sodium scandium fluoride Na$_3$ScF$_6$ in Fm$\bar{3}$m
functional: PBEsol
remark: doubtful
hole mass (harmonic mean over directions): 3.713 m_e

strontium cadmium sulfide SrCd$_4$S$_5$ in R$\bar{3}$m, at 1.5 GPa
functional: mBJ
calculated band gap: 2.28 eV

Ga2TeSe in P3m1, -1.2% biaxial strain in the (0001) plane
functional: LDA
calculated band gap: 0.25 eV
measured: GaTe0.5Se0.5 (alloy, monoclinic, C2/m): band gap 1.8 eV (nanostructure, photoluminescence)

Ni2SiAl in P4/mmm
functional: PBE
lowest optical phonon at the zone centre (negative if imaginary): 116.2 cm⁻¹